Simulation summary

Q: What does PBE0@PBE give for Rb₂GeSe₃ (space group C2/m, No. 12) (biaxially strained by +3% in the (001) plane)?
A: The calculated smallest valence-to-conduction band gap at the same k-point is 3.307 eV.

Task: estimate the CHGNet 0.3.0+D3(BJ) (machine-learned potential) result for AlSc₂N₃ (space group Immm, No. 71) (biaxially strained by -3% in the (001) plane).
Answer: volume per atom 9.8 Å³/atom

Task: estimate the r2SCAN meta-GGA result for Sn₂LuKO₆ (space group P4/mmm, No. 123).
Answer: effective mass of electrons 0.25 m_e

Q: What does HSEsol give for hexagonal lanthanum oxide (space group P3̄m1, No. 164)?
A: The calculated smallest valence-to-conduction band gap at the same k-point is 5.409 eV.
In the lab, La2O3 (C-form, Ia-3) shows an optical gap of 5.6 eV (film, onset of strong absorption, UV absorption edge).

Q: What does DFT (PBEsol) give for hcp hafnium (space group P6₃/mmc, No. 194)?
A: The volume per atom is 21.7 Å³/atom.
In experiments on Hf (P63/mmc), the volume is 22.38 Å³/atom (diffraction).

Task: estimate the r2SCAN meta-GGA result for SnGaAg₂Cu₄ (space group Amm2, No. 38) (biaxially strained by +2% in the (010) plane).
Answer: volume per atom 14.8 Å³/atom

Task: estimate the DFT (PBEsol) result for cubic perovskite cesium tin fluoride.
Answer: lattice parameter a 4.716 Å, crystal density 4.885 g/cc and average nearest-neighbour interatomic distance 2.554 Å

Q: What does DFT-LDA give for PtRb₂C₂ (space group P3̄m1, No. 164)?
A: The volume per atom is 24.4 Å³/atom.
Experiment gives PtRb2C2 (P-3m1) a volume of 26.08 Å³/atom (diffraction).

Task: estimate the HSE06 hybrid DFT result for a 2D sheet of PbO (lead(II) oxide) (+6% in-plane uniaxial strain perpendicular to the shortest lattice vector).
Answer: ionization potential 5.17 eV

Task: estimate the DFT (PBE) result for Pt₂GeSi (space group P4/mmm, No. 123).
Answer: mean density of states in a window of roughly ±0.2 eV centred on EF 0.493 states/eV per atom and mean Fermi velocity ⟨vF⟩ 6.715 10⁵ m/s

Q: What does SevenNet-0 (machine-learned potential) give for Na2AuCuO4 (space group Amm2)?
A: The E_f is -0.88 eV/atom.

Q: What does DFT-LDA give for InSc₅N₆ (space group Cmmm, No. 65)?
A: The calculated electronic band gap is 0.28 eV.